{"formula": "YAlF6", "sg": "Fm-3m", "xc": "HSE06", "atomic volume [Å^3/atom]": 16}
{"formula": "PbCdSn2Se4", "sg": "C2/m", "xc": "r2SCAN", "calculated E_gap [eV]": 0.6}
{"formula": "RhSi2", "sg": "Fm-3m", "xc": "vdW-DF2", "atomic volume [Å^3/atom]": 17}
{"formula": "TaMo4W", "sg": "Amm2", "xc": "PET-OMat-S (machine-learned potential)", "bulk modulus B_0 [GPa]": 250}
{"formula": "TiPtS3Te", "sg": "P3m1", "xc": "rVV10", "C33 [GPa]": 40.44, "C44 [GPa]": 10.30, "ν_VRH": 0.278}
{"formula": "Cu2Sb-type MnAlGe", "sg": "P4/nmm", "case": "+2% axial strain in the [001] direction", "xc": "r2SCAN", "density of electronic states g(E) within roughly 0.2 eV on either side of the Fermi level [states/eV per atom]": 0.325, "electron spin polarization in an energy window around E_F [%]": 48.97, "largest single-site spin moment (m_max) [Bohr magnetons]": 2.646, "strain-induced change in total energy [meV atom⁻¹]": 4.317, "uniaxial stress σ (positive in tension) [GPa]": 4.431, "expt.": "unstrained MnAlGe (P4/nmm): ordered moment = 1.4 μB (powder, for Mn, neutron diffraction)"}
{"formula": "rock-salt TiN", "sg": "Fm-3m", "case": "+2% biaxial strain in the (111) plane, other dimensions held", "xc": "GFN1-xTB (tight binding)", "lowest Γ-point phonon frequency excluding acoustic modes (imaginary reported as negative) [cm⁻¹]": 251.5}
{"formula": "V2Mn3Al", "sg": "Cmmm", "xc": "r2SCAN", "remark": "doubtful", "density of electronic states g(E) within roughly 0.2 eV on either side of the Fermi level [states/eV per atom]": 0.336, "electron spin polarization in an energy window around E_F [%]": 58.20, "largest single-site spin moment (m_max) [Bohr magnetons]": 3.141}
{"formula": "Zn2AlBiO6", "sg": "R3", "case": "(11-20) in-plane biaxial strain of -3%", "xc": "PBEsol", "strain-induced change in total energy [meV atom⁻¹]": 16.79, "direction-averaged in-plane stress σ_ip (positive for tension) [GPa]": -8.652}
{"formula": "PbSi7C2Ge6", "sg": "Imm2", "xc": "MACE-MPA-0 (machine-learned potential)", "polycrystalline shear modulus in the Voigt-Reuss-Hill approximation [GPa]": 27.39, "polycrystalline Young's modulus (Hill) [GPa]": 73.11, "ν_VRH": 0.335, "speed of sound (longitudinal, polycrystalline) [km/s]": 4.900, "aggregate shear-wave velocity V_S [km/s]": 2.442, "Debye temperature from elastic constants [K]": 303.0}
{"formula": "Al5P4Sb", "sg": "R3m", "xc": "PBEsol", "C33 [GPa]": 151.6, "C44 [GPa]": 34.37, "ν_VRH": 0.287, "hardness (Vickers, empirical estimate) [GPa]": 5.750, "speed of sound (longitudinal, polycrystalline) [km/s]": 6.655, "aggregate shear-wave velocity V_S [km/s]": 3.640}
{"formula": "ZrSn2S4Se2", "sg": "P3m1", "case": "-1.5% axial strain in the [11-20] direction", "xc": "r²SCAN+D3(BJ)", "remark": "without LO-TO splitting", "highest optical phonon frequency at Γ [cm⁻¹]": 354}
{"formula": "Sc3InN4", "sg": "Pmmm", "case": "+2.4% biaxial strain in the (010) plane", "xc": "PET-OMat-S+D3(BJ) (machine-learned potential)", "atomic volume [Å^3/atom]": 12}
{"formula": "BaLa", "sg": "P-6m2", "xc": "GAM", "atomic volume [Å^3/atom]": 51}
{"formula": "CaSn2S3", "sg": "I4/mmm", "xc": "vdW-DF3-opt2", "atomic volume [Å^3/atom]": 24}
{"formula": "Au3Sn6BiSb2", "sg": "C2/m", "case": "-0.75% uniaxial strain along [001]", "xc": "r²SCAN+SOC", "density of electronic states g(E) within roughly 0.4 eV on either side of the Fermi level [states/eV per atom]": 0.430}
{"formula": "BaSr3Ga4In4", "sg": "Pm", "xc": "PBEsol", "remark": "without LO-TO splitting", "highest optical phonon frequency at Γ [cm⁻¹]": 172}
{"formula": "Ca3Mg3In2", "sg": "P-62m", "xc": "r2SCAN", "ΔH_f [eV per atom]": -0.3}
{"formula": "In2AlAs2Sb", "sg": "P3m1", "xc": "MACE-MPA-0 (machine-learned potential)", "atomic volume [Å^3/atom]": 30}
{"formula": "ScNi2Pb", "sg": "Fm-3m", "xc": "RPA@PBEsol", "remark": "doubtful: it includes the strain energy of another functional's geometry", "ΔH_f [eV per atom]": -0.3}
{"formula": "NaRb2TlF6", "sg": "R-3", "xc": "PBEsol", "direction-averaged optical dielectric constant": 2.308, "n_∞ (orientational average)": 1.519, "linear birefringence (e-ray index minus o-ray index)": -0.004}
{"formula": "Ba3Pt3AlZn2In3", "sg": "Cm", "xc": "LDA", "remark": "doubtful: it includes the strain energy of another functional's geometry", "energy of mixing ΔE_mix (reference states: BaPtZnIn and BaPtAlIn, both in space group R3m) [meV atom⁻¹]": -4.916}
{"formula": "InAlSe2", "sg": "C2/c", "xc": "PBEsol", "polycrystalline shear modulus in the Voigt-Reuss-Hill approximation [GPa]": 12.90, "polycrystalline Young's modulus (Hill) [GPa]": 32.57, "ν_VRH": 0.262, "speed of sound (longitudinal, polycrystalline) [km/s]": 2.844, "aggregate shear-wave velocity V_S [km/s]": 1.615, "Debye temperature from elastic constants [K]": 182.4}
{"formula": "HfPbO4", "sg": "Pmmm", "xc": "r2SCAN", "bulk modulus B_0 [GPa]": 188}
{"formula": "CsK3AuCl3", "sg": "Pm-3m", "case": "(111) in-plane biaxial strain of +3%", "xc": "PBEsol", "remark": "without LO-TO splitting", "highest optical phonon frequency at Γ [cm⁻¹]": 148}
{"formula": "Y2Co2In", "sg": "Immm", "xc": "PET-OMat-S (machine-learned potential)", "polycrystalline shear modulus in the Voigt-Reuss-Hill approximation [GPa]": 31.00, "polycrystalline Young's modulus (Hill) [GPa]": 82.91, "ν_VRH": 0.337, "speed of sound (longitudinal, polycrystalline) [km/s]": 4.304, "aggregate shear-wave velocity V_S [km/s]": 2.133, "Debye temperature from elastic constants [K]": 262.6}
{"formula": "Cr3N", "sg": "P6_322", "xc": "HSE06", "lowest Γ-point phonon frequency excluding acoustic modes (imaginary reported as negative) [cm⁻¹]": -123.9}
{"formula": "BaCaBeSb2", "sg": "Cmc2_1", "case": "under an applied pressure of 2 GPa", "xc": "N12", "atomic volume [Å^3/atom]": 27}
{"formula": "SrTiO3", "sg": "R-3", "case": "(10-10) biaxial strain, ε_∥ = +3%, ε_⊥ = 0", "xc": "r2SCAN", "lowest Γ-point phonon frequency excluding acoustic modes (imaginary reported as negative) [cm⁻¹]": 118.6, "direction-averaged optical dielectric constant": 4.220, "n_∞ (orientational average)": 2.054, "expt.": "unstrained SrTiO3 (Pm-3m): electronic permittivity = 6.1 (from refractive index squared); unstrained SrTiO3 (cubic, Pm-3m): refractive index = 2.409 (at 589 nm, synthetic)"}
{"formula": "Y2Ag3Pt3P2", "sg": "Fmm2", "xc": "WC", "ΔH_f [eV per atom]": -0.6}
{"formula": "WNbC", "sg": "P-3m1", "xc": "r²SCAN+SOC", "atomic volume [Å^3/atom]": 13}
{"formula": "MnAu2", "sg": "I4/mmm", "xc": "HSE06", "atomic volume [Å^3/atom]": 17}